compound & space group & functional & mean atomic volume [Å³/atom] & observed \\
\hline
Cr2 Te3 & P$\bar{3}$1c & r²SCAN & 25.7 & volume = 24.27 Å³/atom (diffraction) \\